Within PBEsol, Fe2AsCl in P-6m2 is found to have a theoretical density of 5.989 g/cm³, an average nearest-neighbor distance of 2.386 Å and an a of 3.564 Å. Within PBE+D3(BJ), Td-IrTaTe4 (-1% (001) biaxial strain) is found to have an E(ε) − E(0) of 2.451 meV atom⁻¹ and an average in-plane stress (σxx + σyy)/2 (tensile > 0) of -1.533 GPa. Within r2SCAN, cubic YZn in No. 221 (using the LaZn cell parameters) is found to have a density of states within about 0.2 eV of the Fermi energy of 0.885 states/eV per atom and an average electron speed at the Fermi level of 4.306 10⁵ m/s. α-SSn in No. 62 was studied in r2SCAN (remark: doubtful: it includes the strain energy of another functional's geometry), where its ΔEf equals -0.50 eV/atom. In the lab, SSn (Pnma) shows a formation enthalpy of -100 kJ/mol (298 K). Within rev-vdW-DF2, hexagonal S4WZr in No. 187 is found to have a theoretical density of 5.605 g/cm³, an average nearest-neighbor distance of 2.495 Å, an a of 3.350 Å, a unit-cell edge length c of 12.29 Å and a Zr-site bond length averaged over the 6 nearest neighbours of 2.533 Å. Within PBE, monoclinic ordered Al0.5Ga1.5O3 in No. 8 is found to have a theoretical smallest direct gap of 2.473 eV. In experiments on Al0.5Ga1.5O3 (alloy, monoclinic beta, C2/m), the band gap is 5.15 eV (film, XPS energy loss onset). Within PBE, cubic CuO2 in No. 227 (under 4 GPa) is found to have an a of 8.122 Å, a theoretical density of 4.738 g/cm³, an average nearest-neighbor distance of 1.930 Å, a smallest first-neighbour distance of copper of 1.930 Å, a longest Cu–neighbour distance in the first coordination sphere of 1.930 Å and a relative change in volume ΔV/V0 of -5.497 %. Within PBE, Li3Sb in Fm-3m (+2.4% biaxial strain in the (111) plane) is found to have an a of 6.655 Å, a theoretical density of 3.214 g/cm³, an average nearest-neighbor distance of 2.833 Å, a smallest first-neighbour distance of lithium of 2.829 Å, a longest Li–neighbour distance in the first coordination sphere of 2.899 Å and a (111) out-of-plane strain of -0.028 %. When unstrained Li3Sb (β, BiF3 type, Fm-3m) is measured, a = 6.572 Å and the density is 3.34 g/cm³ (X-ray density). Within PBE+D3(BJ), monoclinic AlSe4Ta in No. 10 is found to have an Al-site bond length averaged over the 6 nearest neighbours of 2.556 Å. rhombohedral ordered Ge0.3Si0.7 in No. 160 (biaxially strained by +1.6% in the (010) plane, cell otherwise fixed) was studied in GFN1-xTB (tight binding), where its direction-averaged hole mass mh (harmonic mean) equals 0.211 m_e, its E(ε) − E(0) equals 6.543 meV atom⁻¹ and its average in-plane stress (σxx + σyy)/2 (tensile > 0) equals 2.767 GPa. zinc-blende TeZn was studied in PBE+D3(BJ), where its bulk modulus K equals 47 GPa. In experiments on it, the bulk modulus is 51 GPa. Ti2CoAl3 in Pmm2 was studied in r2SCAN (remark: doubtful: it includes the strain energy of another functional's geometry), where its ΔEf equals -0.38 eV/atom.